Calculated properties

DFT (r2SCAN) predicts that Ag3AsS3 (silver thioarsenite) [R3c] has an energy of formation of -0.17 eV per atom. In the lab, it shows a formation enthalpy of -111 kJ/mol (by high-temperature calorimetry).